DFT results

Formula; Symmetry; Case; expt.; Method; Result
sodium copper aluminum telluride NaCuAl2Te4; C2/m; -; -; a fit to the RPA's screening (on r²SCAN's bands); screening wavenumber 1.13 Å⁻¹
KFeS2 (potassium dithioferrate); Pbca; (001) surface; -; r2SCAN; surface energy γ 0.46 J m⁻²
zirconium tin oxide ZrSn3O8; P2/c; -; -; r²SCAN, Reuss's bound at 300 K; bulk modulus (Reuss bound) at 300 K calculated with r²SCAN 187.9 GPa
YSc2P2S; Immm; -; -; PBEsol; "modulus of rigidity 68 GPa; modulus of elasticity 165 GPa"
kesterite-type copper magnesium tin selenide; -; -; -; r2SCAN; magnetization M 0.00 μB per atom
tantalum molybdenum silicide TaMo2Si6; I4/mmm; (109) surface; -; r2SCAN; E_vac − E_F 4.44 eV
BaSeF; C2/m; -; -; r2SCAN; formation energy per atom -2.86 eV per atom
Sc3HfN4; Cmmm; -; -; r²SCAN+rVV10, from the optical spectrum; plasma frequency ω_p of the free electrons 5.20 eV
Be2GeS4; I-4; -; -; r2SCAN; calculated energy band gap 2.22 eV
lutetium silver magnesium telluride LuAgMgTe3; R3m; temperature: 600, bands: hse06, carriers: electrons, doping: 19; -; AMSET without the carriers' screening of phonons (r²SCAN's bands fitted to HSE06's, with spin-orbit coupling); "Seebeck coefficient calculated with AMSET at 600 K and an electron concentration of 10¹⁹ cm⁻³ -471 μV K⁻¹; maximum n-type power factor at 600 K (AMSET) 19.1 μW/(cm K²); AMSET-calculated best-axis power factor (PF) at 600 K, maximized over electron concentration 28.6 μW/(cm K²); ratio of the maximum n-type power factor along the best axis to the worst-axis power factor at the same carrier concentration (AMSET, 600 K) 154.4; maximum n-type thermoelectric figure of merit at 600 K for an assumed κ_L 0.78"
NbWO2Cl4; Cm; -; -; r2SCAN; "smallest principal plasma frequency ħω_p 0.07 eV; intermediate-to-maximum principal plasma frequency ratio 0.14; flat-surface solar absorptance 68 %; light transmittance τ_v of a layer of thickness 10 nm under daylight illumination 94 %; plasmonic figure of merit −ε′/ε″ at 633 nm 0.00; R at 633 nm 19 %"
chromium vanadium nitride CrV3N4; P-6m2; -; -; r2SCAN; "lowest principal value of ρ_e-ph at 300 K from the r2SCAN functional 9.79 micro-ohm cm; r2SCAN electrical resistivity anisotropy ratio (max/min) 1.66; resistivity due to phonon scattering at 77 K, calculated with Ziman's formula 0.30 micro-ohm cm; temperature coefficient of resistivity (TCR) due to electron-phonon scattering at 300 K, calculated with r2SCAN 0.540 % per K; Drude momentum relaxation time at T = 300 K calculated with r²SCAN 42.1 fs; intraband plasma energy at the r2SCAN level 2.96 eV"
m-Co4Al13; C2/m; -; -; r²SCAN, with independent particles; "k_film(193 nm) 2.64; thin-film refractive index (n) at λ = 193 nm 0.99; absorber thickness for OD = 3 at λ = 193 nm 42 nm"
In4Te7Se3; Pm; -; -; MPB, on r²SCAN+rVV10 with the gap of HSE06; min. pitch of two adjacent waveguides operating at 1550 nm 906 nm
1T-hafnium disulfide; -; -; density 6 g/cm³ (hexagonal); vdW-DF-cx; "ρ 6.18 g cm⁻³; energy relative to competing phases -61 meV/atom"
potassium vanadium tungsten oxide KVWO6; P2_12_12_1; -; -; r2SCAN; formation energy per atom -2.44 eV per atom
BaSnO3 (barium stannate); Pm-3m; temperature: 300; thermal conductivity 9.7 W/(m K) (ceramic, 298 K, 95% dense, laser flash), thermal conductivity 13.2 W/(m K) (single crystal, 300 K, 3-omega); Boltzmann equation in PET-MAD, on a structure that the potential relaxed and DFT didn't; "κ_C/(κ_P + κ_C) at 300 K (phonon BTE, ML potential) 3.19 %; fraction of the scattering of heat-carrying phonons arising from four-phonon (4ph) processes at 300 K in a Boltzmann transport calculation with a machine learning interatomic potential (MLIP) 9.9 %; phonon mean-free-path at a normalised accumulated thermal conductivity of 0.5 at 300 K (Peierls–Boltzmann equation, ML interatomic potential) 12.5 nm; κ_L along a at 300 K (MLIP, BTE) 8.98 W m-1 K-1; lattice thermal conductivity along the b axis at 300 K from the Boltzmann transport equation with a machine-learning potential 8.98 W m-1 K-1; c-axis phonon thermal conductivity κ_ph at T = 300 K (Boltzmann transport equation, MLFF) 8.98 W m-1 K-1"
RuOs3 intermetallic; P6_3/mmc; -; -; r2SCAN; bulk elastic modulus 408 GPa
Ba4Si4C3; P2_1; -; -; r2SCAN; volume 26.1 Å³ per atom
yttrium gold carbide Y2AuC2; I4/mmm; -; -; r2SCAN; formation energy per atom -0.35 eV per atom
wurtzite boron antimonide; -; -; -; r2SCAN; volume 18.1 Å³ per atom
lanthanum nickel rhodium phosphide La3NiRh2P3; P6_3/mmc; -; -; r2SCAN; formation energy per atom -1.35 eV per atom
BaPt5 intermetallic; P6/mmm; -; -; r2SCAN; magnetization M 0.00 μB per atom
LiAlSn3O8; P63mc; temperature: 300; -; Boltzmann equation in the hybrid HSE06; "average lattice thermal conductivity at 300 K (HSE06) 13.2 W m-1 K-1; HSE06-BTE phonon thermal conductivity at 300 K, minimised over all directions 11.42 W m-1 K-1; anisotropy factor κ_lat(max)/κ_lat(min) at T = 300 K from the BTE with the HSE06 hybrid functional 1.23; average phonon linewidth as a percentage of frequency at 300 K from a BTE calculation at the HSE06 level 1.38 %; ratio of coherences' conductivity κ_C to total lattice thermal conductivity at 300 K (Boltzmann equation, HSE06) 2.48 %"
NaC4; R-3m; -; -; r²SCAN+rVV10; bulk elastic modulus 71 GPa
GaAsHCl; P3m1; -; -; r²SCAN+rVV10; "ρ 3.53 g cm⁻³; energy relative to competing phases 20 meV/atom; cohesive energy 3.01 eV per atom"
lead iron osmium oxide Pb2FeOsO6; Imma; -; -; HSE06; volume 13.7 Å³ per atom
LiZrNiIn; F-43m; -; -; HSE06; formation energy per atom -0.47 eV per atom
Zr2CS MAX phase; P63/mmc; -; bulk modulus 186 GPa (powder, 295 K, synchrotron XRD in a diamond anvil cell to 46 GPa); PBEsol; bulk elastic modulus 182 GPa
lithium scandium silver boride Li2ScAg11B4; P-3m1; -; -; PBEsol; bulk elastic modulus 96 GPa
tantalum ruthenium carbide TaRu3C; Pm-3m; (100) surface; -; r²SCAN+rVV10; E_vac − E_F 4.28 eV
calcium rhenium germanide CaRe2Ge2; I4/mmm; -; -; r2SCAN; formation energy per atom -0.12 eV per atom